PET-OMat (a learned potential that was trained on PBE), at its own relaxed structure and not DFT's run on beta-trigermanium tetranitride (P6₃/m) finished: mean atomic volume = 12.7 Å3/atom
rVV10 run on SrMg₃SiN₄ (I4₁/a) finished: mean atomic volume = 12.8 Å3/atom; vs measured: volume 12.40 Å³/atom (293 K, diffraction)
revPBE run on KGaSnSe₄ (I222) finished: mean atomic volume = 37.6 Å3/atom
r2SCAN run on orthorhombic BaBr2 (Pnma) finished: mean atomic volume = 34.5 Å3/atom; vs measured: volume 33.90 Å³/atom (diffraction)
r2SCAN+D3 run on elemental chromium (Cr) (Im3̄m) finished: mean atomic volume = 12.7 Å3/atom; vs measured: volume 11.99 Å³/atom (diffraction)
rev-vdW-DF2 run on perovskite holmium orthocobaltite finished: mean atomic volume = 10.2 Å3/atom; vs measured: volume 10.27 Å³/atom (diffraction)
vdW-DF-cx run on cubic perovskite caesium calcium chloride finished: mean atomic volume = 30.9 Å3/atom
r2SCAN+D3 run on copper(II) metaborate (CuB₂O₄) (I4̄2d) finished: mean atomic volume = 8.8 Å3/atom; vs measured: volume 8.90 Å³/atom (diffraction)
PBE0 run on A15 V3Si (Pm-3n) finished: mean atomic volume = 12.7 Å3/atom; vs measured: volume 13.24 Å³/atom (diffraction)
r2SCAN run on PrAs (Fm-3m) finished: mean atomic volume = 28.3 Å3/atom; vs measured: volume 26.96 Å³/atom (diffraction)
rev-vdW-DF2 run on natrotantite (Na₂Ta₄O₁₁) finished: mean atomic volume = 12.1 Å3/atom; vs measured: volume 11.99 Å³/atom (diffraction)
BEEF-vdW run on Heusler Pd₂TiIn finished: mean atomic volume = 17.1 Å3/atom
revTPSS run on La₃Ni (Pnma) finished: mean atomic volume = 29.0 Å3/atom
PBE run on defect chalcopyrite zinc indium telluride finished: mean atomic volume = 35.2 Å3/atom
PET-OMATPES (a learned potential that was trained on r2SCAN), at its own relaxed structure and not DFT's run on AlB2-type tantalum diboride finished: mean atomic volume = 9.2 Å3/atom; vs measured: volume 8.93 Å³/atom (diffraction)
vdW-DF-cx run on cubic perovskite barium iridium trioxide finished: mean atomic volume = 12.9 Å3/atom; vs measured: volume 13.79 Å³/atom (diffraction)
MS2 run on manganese tungsten oxide (MnWO₄) (P2/c) finished: mean atomic volume = 11.3 Å3/atom; vs measured: volume 11.58 Å³/atom (diffraction)
RPBE run on L12 YPd₃ finished: mean atomic volume = 18.1 Å3/atom; vs measured: volume 16.89 Å³/atom (diffraction)
vdW-DF3-opt2 run on LiFePO4 (Pnma) finished: mean atomic volume = 10.3 Å3/atom; vs measured: volume 10.41 Å³/atom (diffraction)
r2SCAN run on niggliite (PtSn) finished: mean atomic volume = 20.3 Å3/atom; vs measured: volume 19.78 Å³/atom (diffraction)
PBEsol run on praseodymium scandium oxide (PrScO₃) (Pnma) finished: mean atomic volume = 12.9 Å3/atom; vs measured: volume 13.01 Å³/atom (298 K, diffraction)
r2SCAN run on LuCoC₂ (Amm2) finished: mean atomic volume = 11.3 Å3/atom
PBEsol, at 300 K with vibrations, on the crystal relaxed again in that run on cobalt triphosphide (CoP₃) (Im3̄) finished: mean atomic volume = 14.1 Å3/atom; vs measured: volume 14.33 Å³/atom (diffraction)
PBE0 run on tantalum(III) chloride (TaCl₃) (C2/m) finished: mean atomic volume = 27.1 Å3/atom; vs measured: TaCl3 (Fd-3m): volume 41.17 Å³/atom (diffraction)